PBE0 predicts that NaCuHgSnS4 (space group I-4) has an average volume per atom of 24.0 Å³/atom.
PET-OMat-S (machine-learned potential) predicts that platinum (space group R-3m) has an average volume per atom of 15.7 Å³/atom. As measured, Pt (Fm-3m) has a volume of 15.09 Å³/atom (diffraction).
HSE06 gives Sr2AuO2Cl (space group R-3m) a calculated Eg^dir of 3.902 eV.
r2SCAN+rVV10 gives ordered HfS0.75Se0.75Te0.5 (space group P3m1) a lowest q = 0 optical phonon frequency ν_opt (minus sign if imaginary) of 11.80 cm^-1.
MS2 predicts that YRu2Ga2B (space group P4/mmm) has an electronic density of states near the Fermi level (within about 0.2 eV) of 0.312 states/eV per atom.
HSE06 predicts that MgGeN2 (space group R3m) (+1% uniaxial strain along [0001], other dimensions held) has a calculated Eg^dir of 1.480 eV, a strain energy of 1.108 meV atom⁻¹ and an axial stress under uniaxial loading (tensile positive) of 3.135 GPa. In experiments on MgGeN2 (Pna21), the band gap is 4.28 eV (film, optical transmittance).
PBEsol gives Cd4TaNbN6 (space group C2) an average volume per atom of 14.6 Å³/atom.
PBEsol gives LaZr2Ir2 (space group I4/mmm) a lowest q = 0 optical phonon frequency ν_opt (minus sign if imaginary) of 75.17 cm^-1, a 300 K lattice-scattering resistivity in the basal plane of 28.76 micro-ohm cm, a phonon-limited electrical resistivity ρc at room temperature of 49.45 micro-ohm cm, a total EPC strength λ of 0.394 and an electron mean free path (EMFP) at room temperature of 5.113 nm.
PET-OMat-S (machine-learned potential) gives WPtAg (space group P4/nmm) ((001) in-plane biaxial strain of -2.4%) an average volume per atom of 16.0 Å³/atom.
PBEsol gives LiRh2In (space group Fm-3m) an enthalpy of formation of -0.26 eV per atom.
PBEsol gives AgSnSeF (space group P4/nmm) an enthalpy of formation of -0.94 eV per atom.
PET-OMAD-S (machine-learned potential) predicts that Pd2Cu2InSn (space group I4mm) (+1.6% biaxial strain in the (110) plane) (remark: without LO-TO splitting) has a highest phonon wavenumber at q = 0 (without LO–TO splitting) of 208 cm^-1.
LDA gives TiAu2 (space group I4/mmm) (-1.2% biaxial strain in the (100) plane) an electronic density of states near the Fermi level (within about 0.2 eV) of 0.720 states/eV per atom, a ⟨vF⟩ of 1.730 10⁵ m/s, a spin polarization around the Fermi energy of 15.12 % and a maximum local spin moment of 0.178 Bohr magnetons.
HLE16 gives zinc tantalate (space group C2) a directionally averaged hole effective mass (harmonic mean) of 2.735 m_0.
HSE06 gives Zr4NiSi (space group I422) (remark: doubtful: it includes the strain energy of another functional's geometry) an enthalpy of formation of -0.52 eV per atom.
LDA predicts that WSe2O (space group P4/mmm) has an average volume per atom of 22.5 Å³/atom.
LDA predicts that molybdenum diphosphide (space group C2/m) (remark: doubtful: it includes the strain energy of another functional's geometry) has an enthalpy of formation of -0.62 eV per atom.
r2SCAN+SOC predicts that Ag2Hg2P2Se5S3 (space group P1) (remark: doubtful: it includes the strain energy of another functional's geometry) has a mixing energy relative to AgHgPS4 and AgHgPSe4 in the Pc structure of 2.025 meV atom⁻¹.
PET-OMat-S (machine-learned potential) predicts that dimanganese phosphide (space group I4/mcm) has an average volume per atom of 11.0 Å³/atom. Measurements on Mn2P (P-62m) find a volume of 12.26 Å³/atom (diffraction).
r2SCAN gives CdZn2Te3 (space group Cc) a lattice parameter a of 7.659 angstrom, a unit-cell edge length b of 13.30 angstrom, a c of 7.644 angstrom, a ρ of 5.656 g cm⁻³, an average nearest-neighbor distance of 2.676 angstrom and a lattice angle β of the conventional cell of 109.2 °.
HSE03 gives MgRh5 (space group P-62m) a lowest q = 0 optical phonon frequency ν_opt (minus sign if imaginary) of 124.8 cm^-1.
GFN1-xTB (tight binding) predicts that In2GaN3 (space group P-3m1) ((0001) in-plane biaxial strain of -1%) has an average volume per atom of 12.9 Å³/atom.
mBEEF gives TiNi5P (space group P4/mmm) an average volume per atom of 11.4 Å³/atom.
BEEF-vdW gives BaLaIr2Ge2 (space group P4mm) an average volume per atom of 24.3 Å³/atom.
DSH gives K3Na3Sb2AsH3 (space group R3) a calculated E_gap of 2.05 eV.
HSE06 predicts that Zr2TiAu (space group P42/mmc) has a calculated E_gap of 0.00 eV.
GFN1-xTB (tight binding) gives CuBr3 (space group R-3m) an average volume per atom of 26.2 Å³/atom.
r2SCAN gives Hg5SeTe4 (space group I-4m2) (remark: without LO-TO splitting) a highest phonon wavenumber at q = 0 (without LO–TO splitting) of 146 cm^-1.
r2SCAN predicts that cubic zirconium nitride (+4.5% shear, axes [001] and [110]) has a lowest q = 0 optical phonon frequency ν_opt (minus sign if imaginary) of 479.9 cm^-1.
PBEsol gives Ba4TeO3 (space group Pm-3m) (remark: doubtful: the cell and its end members may not have kept one structure) a mixing energy relative to BaO and BaTe in the Fm-3m structure of 531.7 meV atom⁻¹.
r2SCAN predicts that HfCoP (space group P-6m2) has an elastic stiffness constant C13 of 139.2 GPa, an elastic stiffness constant C33 of 223.8 GPa, an elastic stiffness constant C44 of 98.80 GPa, a νH of 0.320, a polycrystalline longitudinal sound velocity of 5.441 km/s and a polycrystalline shear wave velocity of 2.797 km/s.
PBEsol predicts that PdCd (space group Pm-3m) has an average volume per atom of 16.5 Å³/atom. Experiment gives PdCd (P4/mmm) a volume of 16.64 Å³/atom (diffraction).